Formula, Space group, Case, experiment, Theory, Remark, Result
rhombohedral Ba2LaTaO6, R-3, +0.75% uniaxial deformation along [1-100], -, r2SCAN, -, strain-induced change in total energy -0.464 meV/atom; uniaxial normal stress (compression negative) 0.566 GPa
monoclinic Fe2P2O7, P21/c, -, -, TASK, -, magnetic moment 0.7 μB per atom
cubic HfNi4Au, F-43m, -, -, SevenNet-l3i5 (machine-learned potential), -, heat of formation -0.4 eV per atom
D1a WNi4, -, -, -, HSE06, -, incompressibility 257 GPa
orthorhombic MnBAsO, Pmc21, -, -, PBEsol, -, cell volume per atom 13 Å³/atom
trigonal CaAg2S2, P-3m1, 10 GPa, -, r2SCAN, -, cell volume per atom 18 Å³/atom
SO2, P42/mbc, -, -, HSE06+D3(BJ), -, theoretical band-gap energy 5.8 eV
orthorhombic Ta5WMo6, Immm, -, -, r²SCAN+rVV10, -, heat of formation -0.2 eV per atom
CuFeBr2I2, P1, +1% biaxial strain in the (001) plane, -, r2SCAN, doubtful, harmonic average of the effective mass of holes over crystal directions 2.497 m₀
triclinic TeSe3O, P1, +3% uniaxial deformation along [010], -, PBEsol, -, strain-induced change in total energy 1.978 meV/atom; uniaxial normal stress (compression negative) 0.941 GPa
tetragonal Ca2SnPbAsP, P4mm, +1% isotropic strain within the (001) plane, -, r2SCAN, -, DOS within ~0.2 eV of EF 0.232 states/eV per atom; strain-induced change in total energy 2.000 meV/atom; mean biaxial stress (tension positive) 1.133 GPa
tetragonal Hf2Nb5, I4/mmm, -, -, r2SCAN, -, DOS within ~0.2 eV of EF 1.417 states/eV per atom
cubic LiHfIrSn, F-43m, -, -, HSE06, -, incompressibility 162 GPa
orthorhombic Ag4Co, Ibam, -, -, PBEsol, doubtful, magnetic moment 0.3 μB per atom
tetragonal Co4Fe3Ni, P-4m2, -, -, HSE06, -, magnetic moment 2.1 μB per atom
RuNi2Ga, P4/mmm, -, -, LDA, -, cell volume per atom 12 Å³/atom
MnPSiO, Pmc21, -, -, vdW-DF2, -, DOS within ~0.2 eV of EF 0.339 states/eV per atom; spin polarisation in the vicinity of the Fermi level -33.67 %; largest local spin magnetic moment μ_spin 3.155 μ_B
orthorhombic TaTe2, Fmm2, -, "TaTe2 (C2/m): band gap = 0 eV (metallic, no gap)", HSE12, -, theoretical band-gap energy 0.0 eV
rhombohedral HfSn2Se6, R-3, +1% isotropic strain within the (0001) plane, -, rev-vdW-DF2, -, DOS within ~0.2 eV of EF 0.262 states/eV per atom; strain-induced change in total energy 1.505 meV/atom; mean biaxial stress (tension positive) 0.858 GPa
rock-salt SrO, Fm-3m, +3% biaxial strain in the (110) plane, unstrained SrO (Fm-3m): volume = 14.99 Å³/atom (diffraction), HSE06, -, cell volume per atom 18 Å³/atom
YHf4Mn5, P4/mmm, -, -, PET-OMat-S (machine-learned potential), -, lowest Γ-point phonon frequency excluding acoustic modes (imaginary reported as negative) 38.53 1/cm
tetragonal NpF4, I41/amd, -, -, r2SCAN, -, heat of formation -3.9 eV per atom
monoclinic In2GaAs3, C2/m, +1% isotropic strain within the (001) plane, -, vdW-DF-cx, -, theoretical band-gap energy 0.0 eV
monoclinic CdBiP, C2, -, -, PBEsol, -, DOS within ~0.2 eV of EF 0.054 states/eV per atom
monoclinic ordered In0.5Al1.5NAs, Cm, 6 GPa, -, PBEsol, -, DOS within ~0.2 eV of EF 0.076 states/eV per atom
Hf3Te2, I4/mmm, -1.2% biaxial strain in the (001) plane, -, HSE12, -, DOS within ~0.2 eV of EF 0.258 states/eV per atom
monoclinic ordered Zr0.5Ti0.5Se1.5Te0.5, Cm, 1.5 GPa, -, rev-vdW-DF2, -, cell volume per atom 24 Å³/atom
orthorhombic CrRh, Pmma, -, -, r2SCAN, -, DOS within ~0.2 eV of EF 1.016 states/eV per atom; ⟨vF⟩ 3.543 10⁵ m/s
tetragonal C2HgN2, I-42d, under +1.5% shear between [110] and [001], -, optB88-vdW, -, harmonic average of the effective mass of holes over crystal directions 2.157 m₀
trigonal Ga2B2NP3, P3m1, -, -, HSE06, -, DOS within ~0.2 eV of EF 0.054 states/eV per atom
orthorhombic LaHfAgN, Cmcm, -, -, r2SCAN, -, DOS within ~0.2 eV of EF 0.387 states/eV per atom
tetragonal Pb2NbO4, I4/mmm, -, -, MACE-MPA-0 (machine-learned potential), -, lowest Γ-point phonon frequency excluding acoustic modes (imaginary reported as negative) -111.0 1/cm